Computed values

rhombohedral CaN2Sn [R-3m] | DFT (PBEsol) (remark: doubtful: the cell is unstable against strain in DFT) | c11 86.76 GPa | c12 32.98 GPa | c13 41.37 GPa | c33 209.3 GPa | c44 -18.27 GPa
B2 IrAl [Pm-3m] | DFT (PBE) | mean atomic volume 13.7 Å³/atom
trigonal IrNiRu2 [P3m1] | DFT (PBE) | E_form 0.02 eV per atom
AlB2-type B2Ti [P6/mmm] | SCAN | average DOS within approximately ±0.2 eV of the Fermi level 0.126 states/eV per atom
antifluorite Na2Se, at 1 GPa | DFT (PBEsol) | length of lattice vector a 6.681 angstrom | mass per unit volume 2.783 g/cc | mean nearest-neighbour (NN) spacing 2.893 angstrom | min. Se–1NN distance 2.893 angstrom | first-shell Se bond distance (max.) 2.893 angstrom | relative volume variation -3.515 %; vs experimental value: Na2Se (C1, Fm-3m) at ambient pressure: density 2.625 g/cm³; Na2Se (antifluorite, Fm-3m) at ambient pressure: a = 6.823 Å
Ge-I | PET-OMAD-S (machine-learned potential) | mean atomic volume 22.8 Å³/atom; vs experimental value: volume 22.64 Å³/atom (298 K, diffraction)
cubic CoPZr [F-43m] | DFT (PBEsol) | mass per unit volume 6.708 g/cc | mean nearest-neighbour (NN) spacing 2.442 angstrom | length of lattice vector a 5.639 angstrom | mean distance between the phosphorus site and the 4 closest atoms 2.442 angstrom
alpha-alane (AlH3), +2% biaxial strain in the (10-10) plane | DFT (PBE) | total energy per atom referenced to zero strain 1.813 meV per atom | mean in-plane stress (negative in compression) 1.546 GPa
trigonal CNVW [P3m1] | DFT (PBE) | mean atomic volume 9.7 Å³/atom
tetragonal ordered Ge0.5Si0.5C [P-4m2], +1% uniaxial strain along [001] | DFT (PBE) | electron effective mass 0.31 m_e
alpha-Ti [P63/mmc], +3% biaxial strain in the (0001) plane | PW91 | mean atomic volume 17.8 Å³/atom; vs experimental value: unstrained Ti (P63/mmc): volume 17.66 Å³/atom (diffraction)
cubic AlLiSi [F-43m], at 7.5 GPa | r2SCAN meta-GGA (remark: doubtful: the gap is so narrow that the bands may be crossed or inverted) | calculated direct gap Eg,dir 1.955 eV